tetragonal Hf₃Te (space group I4̄) by HSE06 => computed band gap Eg 0.00 eV
CdGaSbS (space group Pca21) by HSE06 => computed band gap Eg 1.41 eV
TiGeTe4 (space group Cmc21) by vdW-DF3-opt2 => computed band gap Eg 0.08 eV
PbPtBr6 (space group C2/c) by G0W0 with spin-orbit coupling => computed band gap Eg 2.84 eV
tetragonal In₂GeSe (space group I4̄2d) by HSE06 => computed band gap Eg 0.48 eV
triclinic Ti₇VO₈(SO₄)₈ (space group P1) by HSE06 => computed band gap Eg 3.04 eV
monoclinic Zn₂Ta₂O₇ (space group C2/m) by HSE06 => computed band gap Eg 5.20 eV
Na2AgP (space group P63/mmc) by HSE06 => computed band gap Eg 0.25 eV
Bi3InS6 (space group P21/m) by HSE06+D3 => computed band gap Eg 1.77 eV
Sc2SiSe4 (space group Fd-3m) by r2SCAN+rVV10 => computed band gap Eg 0.20 eV
La12Sn5S28 (space group P1) by HSE06 => computed band gap Eg 2.41 eV
trigonal In₁₆Ge₁₅RuTe₄₈ (space group P31m) by HSE06 => computed band gap Eg 0.95 eV
tetragonal ScIn(PO₄)₂ (space group I4̄m2) by HSE06 => computed band gap Eg 5.96 eV
rhombohedral Al₄C₃ by HSE06 => computed band gap Eg 2.16 eV [observed: band gap 2.0 eV (approximate value)]
β-Li2TiO3 (space group C2/c) by HSE06 => computed band gap Eg 4.76 eV
orthorhombic ordered Mg₀.₂Zn₀.₈O (space group Cmc2₁) by HSE06 => computed band gap Eg 2.95 eV [observed: Mg0.2Zn0.8O (wurtzite, P63mc): band gap 3.58 eV (film, 300 K, UV-Vis transmittance and reflectance)]